- C12H16N2O2S (P-1, No. 2): r2SCAN+rVV10 effective hole mass 7° away from the [10−1] direction 1.3 m0, effective mass of holes at 9° to the b-axis 9.9 m0, effective hole mass 23° away from the [111] direction 29 m0
- K2NaInCl6 (potassium sodium indium chloride) (P21/c, No. 14): r2SCAN+rVV10 electron effective mass m_e* along the b direction 0.70 m0, electron effective mass at 11° from c* 0.75 m0, electron effective mass along a direction 11° from [100] 0.86 m0
- Pd7Ge2Bi (I4/mmm, No. 139): DFT (r2SCAN) ρλ along the worst axis 16.6 ×10⁻¹⁶ Ω m²
- intermetallic ZrTa2Mn9 (R-3m, No. 166): DFT (r2SCAN) zirconium 4d density of states at the Fermi energy per eV per zirconium atom 0.59, tantalum 5d density of states at the Fermi energy per eV per tantalum atom 0.77, manganese 3d density of states at the Fermi energy per eV per manganese atom 0.47
- AlVTe2O8 (P21/c, No. 14): hybrid DFT (HSE06) computed min. direct gap 3.94 eV, computed electronic band gap E_g with SOC included 3.93 eV, computed smallest direct gap including spin–orbit coupling (SOC) 3.93 eV [measured: band gap = 2.9 eV (UV-vis diffuse reflectance)]
- NaLi2IBr2 (Cmc21, No. 36): r2SCAN+rVV10 average electron effective mass 0.38 m0
- La3Pt2P4 (C2/m): DFT (r2SCAN) ΔH_f -1.4 eV/atom
- intermetallic TaRh6Ga5 (Cmmm, No. 65): DFT (r2SCAN) Ga 4p orbital occupancy per atom 2.1, normalized first moment of the occupied Ga 4p projected density of states about E_F -4.68 eV
- Sc2Co5InSi2 (scandium cobalt indium silicide) (P4/mbm, No. 127): DFT (r2SCAN) atomic volume 14 A^3/atom
- intermetallic TiMnPtGa (F-43m, No. 216): DFT (r2SCAN) Weiss temperature θ_W -232 K
- Tm2H4Se (R-3m, No. 166): r2SCAN shifted to the HSE06 gap (remark: 4f levels left out) computed optical absorption onset relative to E_g 0.37 eV, energy at which direct absorption first reaches 10 per micrometre 3.08 eV, α at 589 nm (direct transitions only) 0.00 per μm, η_max of an ideal 0.5 μm thick solar cell (direct transitions only) 14.6 %
- Cu3Ti8S16 (copper titanium sulfide) (C2/m, No. 12): DFT (r2SCAN) atomic volume 18 A^3/atom
- Mn3TiO8 (manganese titanium oxide) (R-3m, No. 166): r2SCAN+U+rVV10 computed min. direct gap 2.24 eV
- Li3GdAs2 (lithium gadolinium arsenide) (P-3m1, No. 164): DFT (r2SCAN) average electron effective mass 0.38 m0
- Gd5As2O10F (P1): DFT (r2SCAN) separation of the two highest valence bands in the VBM spin channel 0.01 eV
- intermetallic Ca3In2Ga (P-3m1, No. 164): DFT (r2SCAN) absorptive part of the interband relative permittivity at 3 eV 8.6, absorptive part of the interband relative permittivity at 5 eV 5.0